Computed values

## albite (NaAlSi3O8)
r2SCAN results
atomic volume: 13 Å³/atom
lab value: volume 12.77 Å³/atom (diffraction)

## orthorhombic KCaPt2P2 (space group Imm2)
r2SCAN results
atomic volume: 21 Å³/atom

## orthorhombic rubidium hydride (space group Cmcm)
r2SCAN results
atomic volume: 25 Å³/atom
lab value: RbH (Fm-3m): volume 27.35 Å³/atom (298 K, diffraction)

## Na2TmTl5 (space group P4/mmm)
r2SCAN results
atomic volume: 27 Å³/atom

## monoclinic ErCCl (space group C2/m)
r²SCAN+rVV10 results
atomic volume: 19 Å³/atom

## orthorhombic Na9H4F5 (space group Immm)
HSE06+D3 results
atomic volume: 12 Å³/atom

## monoclinic BeP2O4F4 (space group C2)
r2SCAN results
atomic volume: 14 Å³/atom

## ThAlB (space group P63/mmc)
r²SCAN+rVV10 results
atomic volume: 18 Å³/atom